Cu₂InAlSe₄ (I-4), +0.75% isotropic strain within the (001) plane by r2SCAN meta-GGA => calculated band gap 0.66 eV
In₂ZrCl₆ (P-3m1) by r2SCAN meta-GGA => calculated band gap 2.86 eV
NbRuCo₂ (P4/mmm) by LDA (VWN) => calculated band gap 0.00 eV
MnIn (P4/mmm) by r2SCAN meta-GGA => calculated band gap 0.00 eV
trinickel silicide (I4/mmm) by HSE06 hybrid DFT => calculated band gap 0.00 eV [expt.: Ni3Si (Pm-3m): band gap 0 eV (metallic, no gap)]
Ti₄TaW₃Al₂ (P4mm) by r2SCAN meta-GGA => calculated band gap 0.00 eV
SrCaBi₄O₈ (Cm), (100)-plane biaxial strain: +2.4%, cell clamped out of plane by r2SCAN+D3(BJ) => calculated band gap 3.07 eV
SrAgAl₆ (P4/mmm) by HISS+SOC => calculated band gap 0.00 eV
ZnAlPS (R3m) by DFT-LDA => calculated band gap 1.87 eV
Ca3S2Te (P-3m1), -2.25% biaxial strain in the (0001) plane by r2SCAN+D4 => calculated band gap 1.31 eV
HfSnO₄ (Cmmm), under 6 GPa pressure by GGA-PBEsol => calculated band gap 2.50 eV
Sr2SnI6 (C2/m) by HSE06 hybrid DFT => calculated band gap 3.02 eV
HfZrVNi (P4mm) by PBEsol+DMFT => calculated band gap 0.00 eV
Mn5HgS2Te4 (P3m1) by PBEsol+DMFT (remark: not the ground state) => calculated band gap 1.20 eV
Ge₂As₂Te₅ (P-3m1) by HSE06 hybrid DFT => calculated band gap 0.52 eV
CaGa₂As₂O₇ (R32) by OFR2 => calculated band gap 3.90 eV
Nb₂Ru₃ (I4/mmm) by r2SCAN meta-GGA => calculated band gap 0.00 eV [expt.: Nb2Ru3 (phase not stated): band gap 0 eV (a metal, no gap)]
HgSnSe (Cmme), at 3 GPa by r2SCAN meta-GGA => calculated band gap 0.00 eV
Pb₄CdS₃Se₂ (I4mm), +2.25% isotropic strain within the (110) plane by HISS => calculated band gap 1.07 eV
Ba₂MgTeO₆ (Fm-3m) by GGA-PBEsol => calculated band gap 2.09 eV
Mo5Ru (P4/mmm), on the lattice of Ta5Ru by LDA+SOC => calculated band gap 0.00 eV
nitrosyl fluoride (P2₁2₁2₁) by GW (G₀W₀@LDA) => calculated band gap 5.54 eV
CdSnO3 (Pnma) by HSE06 hybrid DFT => calculated band gap 2.61 eV [expt.: optical gap 3.0 eV (at an unstated temperature)]
LiAu2ZnAl (P3m1) by PBEsol+D3(BJ) => calculated band gap 0.00 eV